Computed values

HSEsol predicts that alpha-Cs3Sb2Cl9 in P321 has a computed Eg^dir of 3.00 eV. Experimentally, Cs3Sb2Cl9 (orthorhombic beta phase, Pnma) has an optical gap of 2.98 eV (UV-vis diffuse reflectance).
r2SCAN+D4 predicts that A15 V3Ge in Pm-3n has a net spin moment of 0.12 μ_B/atom.
r2SCAN+D3 gives perovskite strontium germanate an optical dielectric constant of 4.23.
AM05 gives zhangpeishanite (barium chloride fluoride) a unit-cell parameter a of 4.382 angstrom and a lattice parameter c of 7.231 angstrom. Measurements on BaClF (P4/nmm) find a = 4.39, c = 7.23 Å (E0_1 type).
DFT (LDA) gives orthorhombic molybdenum borocarbide in #63 a unit-cell parameter a of 3.062 angstrom, a unit-cell edge length b of 17.273 angstrom and a lattice parameter c of 3.029 angstrom.
DFT-HSE06 predicts that α-lanthanum sesquisulfide has a Debye temperature of 304 K. In experiments on it, the Debye temperature is 317 K (α).
vdW-DF-cx gives Mn3O4 in I41/amd a formation energy from the elements of -1.69 eV atom⁻¹. When Mn3O4 (I41/amd) is measured, the formation enthalpy is -1387.8 kJ/mol (298 K).
PET-OMat (a learned potential that was trained on PBE), at its own relaxed structure and not DFT's gives tetragonal mercury(I) fluoride in #139 a V/N of 20.3 Å³ per atom. Measurements on it find a volume of 18.25 Å³/atom (diffraction).
DFT (LDA) predicts that monoclinic B11 Li6 O22 Rb5 in #5 has a unit-cell parameter a of 11.408 angstrom, a unit-cell edge length b of 7.053 angstrom, a lattice parameter c of 13.367 angstrom and a beta of 106.56 °.
BLYP gives rhombohedral titanium(III) fluoride a computed band-gap energy of 0.00 eV.
revPBE+D3 gives scheelite-type NaIO4 in I41/a an optical dielectric constant of 3.14.
B3LYP gives α-cesium chloride a Debye temperature of 133 K. In experiments on it, the Debye temperature is 168 K.
DFT-r2SCAN gives perovskite KZnF3 in Pm-3m (on the r2SCAN+rVV10 structure) an optical dielectric constant of 2.28. As measured, it has an electronic permittivity of 2.17 (single crystal, infrared reflectivity at room temperature).
vdW-DF2 predicts that monoclinic sodium hexatitanate in #12 has a unit-cell parameter a of 15.419 angstrom, a unit-cell edge length b of 3.776 angstrom, a lattice parameter c of 9.436 angstrom and a beta of 98.83 °.
B3LYP predicts that marcasite-type FeSe2 in Pnnm has an elastic stiffness coefficient c33 of 182 GPa, an elastic stiffness coefficient c44 of 68.4 GPa and an elastic stiffness coefficient c66 of 96.5 GPa.
revPBE predicts that columbite nickel niobate has a V/N of 11.7 Å³ per atom. In experiments on NiNb2O6 (Pbcn), the volume is 11.09 Å³/atom (diffraction).
PBE+D3 gives NdAlO3 in R-3c (remark: of the electrons alone, at long wavelengths) a refractive index of 2.14 and a Δn of 0.0302.
rVV10 gives tetragonal Ge2 Mn1 Na2 Se6 in #140 a unit-cell parameter a of 7.833 angstrom and a lattice parameter c of 19.146 angstrom. In experiments on it, a = 7.772, c = 19.077 Å (153 K, diffraction).
r2SCANh gives Ni2In-type MnPtGa a Mn spin moment of 4.23 μB.
PBE+D3 gives monoclinic potassium copper sulfide (KCu3S2) in #12 a V/N of 17.1 Å³ per atom. Measurements on KCu3S2 (C2/m) find a volume of 18.23 Å³/atom (diffraction).
vdW-DF2 predicts that Bi12TiO20 in I23 has a V/N of 17.9 Å³ per atom. In experiments on Bi12TiO20 (I23), the volume is 16.09 Å³/atom (293 K, diffraction).
DFT-PBEsol predicts that KIO4 in I41/a has an optical dielectric constant of 2.84.
G₀W₀@r2SCAN gives KH3Se2O6 in Pbcn (on the r2SCAN+rVV10 structure) a computed band-gap energy of 7.62 eV. Experiment gives it an optical gap of 4.9 eV (single crystal, 298 K, approximate value, optical absorption edge).
r2SCAN+rVV10 gives chalcopyrite zinc tin phosphide in #122 a formation energy from the elements of -0.27 eV atom⁻¹. Experimentally, ZnSnP2 (I-42d) has a formation enthalpy of -86.6 kJ/mol.
r2SCANh predicts that BaSm2CuO5 in Pnma (remark: in its own antiferromagnetic order; 4f moments left out) has a net spin moment of 0.00 μ_B/atom.
DD-RSH-CAM with spin-orbit coupling predicts that beta-silver(I) iodide in #186 (on the r2SCAN+rVV10 structure) has a computed band-gap energy of 3.28 eV. When it is measured, the band gap is 2.8 eV.
PBE+U predicts that monoclinic cobalt phosphorus trisulfide in #12 has a Co spin moment of 2.50 μB. When it is measured, the ordered moment is 3.36 μB (for Co, at 4 K, by neutron diffraction, on a single crystal).
BEEF-vdW gives tetragonal strontium gold silicide (SrAuSi3) in #107 a formation energy from the elements of -0.29 eV atom⁻¹.
r2SCAN+D3 predicts that orthorhombic barium ruthenium oxide (Ba4Ru3O10) in #64 has a unit-cell parameter a of 5.758 angstrom, a unit-cell edge length b of 13.230 angstrom and a lattice parameter c of 13.047 angstrom. As measured, it has a = 5.767, b = 13.245, c = 13.064 Å (10 K, neutron powder diffraction, on the paper's own axes).
PBE+U predicts that Ba2NiWO6 in Fm-3m has a Ni spin moment of 1.75 μB. In the lab, it shows an ordered moment of 2.3 μB (perovskite, for Ni, neutron diffraction).
rVV10 gives magnetite (ferroferric oxide) an elastic stiffness coefficient c33 of 231 GPa, an elastic stiffness coefficient c44 of 59.0 GPa and an elastic stiffness coefficient c66 of 59.0 GPa. When it is measured, the C44 is 97 GPa (magnetite, single crystal).
RPBE predicts that wolframite-type magnesium molybdate has a unit-cell parameter a of 4.792 angstrom, a unit-cell edge length b of 5.866 angstrom, a lattice parameter c of 4.968 angstrom and a beta of 90.23 °.